DFT results

Task: estimate the GGA-PBEsol result for Pb5S2Se2Te [R3m].
Answer: volume 28.2 Å³ per atom

Task: estimate the GGA-PBEsol result for In2Te [R-3m].
Answer: volume 29.7 Å³ per atom

Task: estimate the GGA-PBEsol result for ordered CdS₀.₇₅Se₀.₂₅ [I4/mmm] (-1% [100] uniaxial strain).
Answer: volume 20.2 Å³ per atom

Task: estimate the HSE06 result for Mo2H [I41/amd].
Answer: volume 11.1 Å³ per atom

Q: What does MACE-MPA-0 (machine-learned potential) give for NiSn4 [I4/mmm] (+1.2% biaxial strain in the (001) plane)?
A: The volume is 24.7 Å³ per atom.

Q: What does PBEsol+D3 give for fluorite-type BaBr2 [Fm-3m]?
A: The volume is 36.4 Å³ per atom.
Experiment gives BaBr2 (Pnma) a volume of 33.90 Å³/atom (diffraction).

Q: What does r²SCAN give for Ta6WPt [I4/mmm]?
A: The volume is 17.3 Å³ per atom.

Q: What does r²SCAN give for CGe₂Si₅ [I4̄2m]?
A: The volume is 17.7 Å³ per atom.

Q: What does r²SCAN give for RbTaSCl4 [C2] (+2% biaxial strain in the (010) plane)?
A: The volume is 29.7 Å³ per atom.

Task: estimate the r²SCAN result for AlI₄LiNa₂ [I4/mmm].
Answer: volume 33.0 Å³ per atom

Q: What does r²SCAN give for Au₂BaGeSe₄ [I222]?
A: The volume is 28.4 Å³ per atom.

Task: estimate the LDA result for calcium molybdenum oxide [Cmcm].
Answer: volume 13.6 Å³ per atom
Measurements on CaMoO4 (I41/a) find a volume of 12.99 Å³/atom (298 K, diffraction).

Task: estimate the GGA-PBEsol result for Sc8Zr2LiZn [I4/mmm].
Answer: volume 21.7 Å³ per atom

Task: estimate the r²SCAN result for BaCdF₆Sr [Imm2].
Answer: volume 16.2 Å³ per atom

Task: estimate the PET-MAD-S 1.6 (machine-learned potential) result for Be₂Cd₂MgTe₅ [I4̄m2].
Answer: volume 29.4 Å³ per atom

Q: What does HSE06 give for MoSnTi₆ [Pm3̄]?
A: The volume is 17.2 Å³ per atom.

Q: What does mBEEF give for Ge₂Mo₃SiTi₃ [P6̄2m] (-2% [0001] uniaxial strain)?
A: The volume is 15.0 Å³ per atom.

Task: estimate the SG4 result for Sr3CaSO3 [Pm-3m].
Answer: volume 19.3 Å³ per atom

Task: estimate the r²SCAN result for cubic potassium zinc trifluoride.
Answer: volume 13.3 Å³ per atom
Experimentally, it has a volume of 13.29 Å³/atom (diffraction).

Task: estimate the HSE06 result for CdCl₄Hg₃Tl₄ [I4̄2m].
Answer: volume 31.8 Å³ per atom

Task: estimate the HSE06 result for ordered Cd₀.₇₅Zn₀.₂₅Te [Amm2] (-3% [100] uniaxial strain).
Answer: volume 33.3 Å³ per atom

Q: What does PET-MAD-S 1.6 (machine-learned potential) give for F₂INa₃ [P3̄m1]?
A: The volume is 18.4 Å³ per atom.

Task: estimate the SCAN+rVV10 result for B₂CaHfO₆ [R3̄c].
Answer: volume 11.2 Å³ per atom

Q: What does r²SCAN+SOC give for GeMo₃Nb₃Sn [R3]?
A: The volume is 16.7 Å³ per atom.

Task: estimate the PET-OMat-S (machine-learned potential) result for Ga3AlN4 [P-43m] (+2.4% biaxial strain in the (001) plane).
Answer: volume 11.7 Å³ per atom

Q: What does BEEF-vdW give for TaAg2In [P2/m]?
A: The volume is 19.4 Å³ per atom.

Q: What does rVV10 give for AsS₃Sn [R3̄]?
A: The volume is 26.0 Å³ per atom.

Task: estimate the OFR2 result for AsCaCu [P4/nmm].
Answer: volume 18.9 Å³ per atom

Task: estimate the r²SCAN result for COTa₂ [P4/mmm].
Answer: volume 11.1 Å³ per atom

Q: What does HSE06 give for Cu₄PtRh [P4/mmm]?
A: The volume is 12.8 Å³ per atom.

Q: What does GGA-PBEsol give for HfNb₂ [Cmcm]?
A: The volume is 18.8 Å³ per atom.

Task: estimate the PET-MAD-S 1.6 (machine-learned potential) result for Ca₃MgN₄Rh₄ [I4̄2m].
Answer: volume 15.0 Å³ per atom